Computed values

orthorhombic SrGa2Te4 (Cccm) | r2SCAN | lattice constant a 6.775 Å | lattice constant b 11.79 Å | lattice constant c 11.84 Å; vs measured: a = 6.74, b = 11.621, c = 11.634 Å (diffraction, on the paper's own axes)
full-Heusler Rh2NiSn, nickel-site iron (FeNi), 1 out of 8 | r2SCAN | lattice constant a 6.153 Å | mean distance from the doped site to its 8 nearest neighbours 2.637 Å | change in volume per atom 0.643 %
orthorhombic SeO2 (Pmc21), selenium-site lead (PbSe) (site 2 of 2), dopant: Pb, 12.5% | rVV10 | lattice constant a 5.323 Å | lattice constant b 4.046 Å | lattice constant c 8.584 Å | mean distance from the doped site to its 3 nearest neighbours 2.181 Å | change in volume per atom 4.840 %
MgSiO3 post-perovskite (Cmcm), silicon-site selenium (SeSi), dopant: Se, 16.7% | HSE06 | lattice constant a 2.740 Å | lattice constant b 9.186 Å | lattice constant c 6.774 Å | mean distance from the doped site to its 6 nearest neighbours 1.992 Å | change in volume per atom 5.398 %
Sr2RhGa (R3m) | r2SCAN | lattice constant a 4.298 Å | lattice constant c 24.78 Å
B20 PtAl, platinum-site gallium (GaPt), 1 out of 16 | r2SCAN | lattice constant a 4.893 Å | mean distance from the doped site to its 7 nearest neighbours 2.732 Å | change in volume per atom 0.934 %
stannite Cu2HgSnTe4, copper-site ruthenium (RuCu), 1 out of 8 | r2SCAN | lattice constant a 6.293 Å | lattice constant c 12.30 Å | mean distance from the doped site to its 4 nearest neighbours 2.542 Å | change in volume per atom 0.505 %
hexagonal Y6PdIn2 (P-62m), yttrium-site lutetium (LuY) (14-fold site), 1 out of 18 | r2SCAN | lattice constant a 8.745 Å | lattice constant c 3.833 Å | mean distance from the doped site to its 2 nearest neighbours 2.805 Å | change in volume per atom -0.474 %
orthorhombic CdHgS2 (Pna21), sulfur-site selenium (SeS) (site 2 of 2), 1 out of 16 | r2SCAN | lattice constant a 7.258 Å | lattice constant b 8.370 Å | lattice constant c 6.828 Å | mean distance from the doped site to its 4 nearest neighbours 2.650 Å | change in volume per atom 0.809 %
trigonal Cd4Hg2Se5Te (P3m1), cadmium-site indium (InCd) (site 4 of 4), 1 out of 16 | r2SCAN | lattice constant a 4.422 Å | lattice constant c 21.51 Å | mean distance from the doped site to its 4 nearest neighbours 2.659 Å | change in volume per atom 0.720 %
tetragonal FeWO4Cl (P4/nmm) | r2SCAN+rVV10 (remark: not the ground state) | lattice constant a 6.671 Å | lattice constant c 5.261 Å | density 4.811 g/cm³ | mean distance to the nearest neighbour 1.862 Å | mean spacing of the layers 5.261 Å; vs measured: a = 6.677, c = 5.27 Å (diffraction)
BaMg3 (P63/mmc) | r2SCAN | lattice constant a 7.737 Å | lattice constant c 5.307 Å | density 2.538 g/cm³ | mean distance to the nearest neighbour 3.308 Å | shortest distance between two atoms 3.163 Å